| Compound | Space group | Case | Theory | Remark | Ionization energy [eV] | measured |
|---|---|---|---|---|---|---|
| Bi5 Sb1 Se1 Te8 | - | neutral antisite selenium on the tellurium sublattice (site 2 of 8) in a sheet, cell size N_atoms = 30 | r²SCAN+D4 | doubtful: the reference from which the result counts may be unsound | 5.51 | - |
| BaGeF6 | R-3m | (11-20) surface, 11.2 Å film | HSE06@PBE | - | 10.87 | - |
| alpha-GeSe | Pnma | sheet, 2 layers | rev-vdW-DF2 | - | 4.74 | GeSe (orthorhombic layered, Pnma): ionisation energy = 5.48 eV (XPS) |
| Ge1 Mg1 O3 (1 0 0) surface | C2/m | film thickness 6.2 Å | PBE | - | 7.87 | - |
| rock-salt AgCl | Fm-3m | (110) surface, 9.6 Å film | HSE06@PBE | - | 6.59 | AgCl (Fm-3m): ionisation energy = 6 eV (photoemission threshold) |
| ilmenite CoTiO3 (0001) surface | - | film thickness 9.3 Å | r2SCAN | - | 4.52 | - |
| Sn4Se5S3 | Cm | sheet, 1 layer | LDA | doubtful | 6.34 | - |
| Se3 Y2 | R-3m | isolated sheet, 2 ML | LDA | - | 6.72 | - |